Computed values

formula; space group; case; theory; atomic volume [Å3/atom]; measured
trigonal Sn2CGe; P3m1; -; PBEsol; 21.7; -
ReO3-type ScF3; -; -; PET-OMAD-S (machine-learned potential); 16.3; volume 16.15 Å³/atom (300 K, diffraction)
tetragonal Sr2Ti2Sb2OF2; I4/mmm; biaxial ε∥ = +1%, (001) plane; PET-OMat-S (machine-learned potential); 20.4; -
cubic InN; -; -; TPSS; 16.0; InN (P63mc): volume 15.39 Å³/atom (diffraction)
tetragonal MgSnO2; P4mm; pressure: 2 GPa; PBE+D3(BJ); 15.9; -
orthorhombic KAuS; Cmcm; -; AM05; 28.6; volume 26.89 Å³/atom (diffraction)
monoclinic Ce2Pt2CdPb; Cm; biaxial ε∥ = +3%, (001) plane; PBE; 25.7; -
monoclinic SiC; Cm; -; GFN1-xTB (tight binding); 11.2; SiC (R3m): volume 10.36 Å³/atom (diffraction)